Simulation summary

| Formula | Space group | System | experiment | Functional | Result |
|---|---|---|---|---|---|
| AlSb | - | at 4 GPa | AlSb (F-43m) at ambient pressure: Poisson's ratio 0.268 (isotropic average of measured elastic constants), longitudinal speed of sound 4.85 km/s (298 K), transverse speed of sound 2.84 km/s, Debye temperature 292 K | DFT-PBEsol | ν<sub>H</sub> 0.319; isotropic aggregate V<sub>P</sub> 4.922 km/s; polycrystalline transverse sound velocity 2.539 km/s; Debye temperature from elastic wave velocities 281.0 K |
| InGaN2 | R3m | -1.5% uniaxial strain along [0001] | - | GFN1-xTB (tight binding) | V/N 14.8 Å3/atom |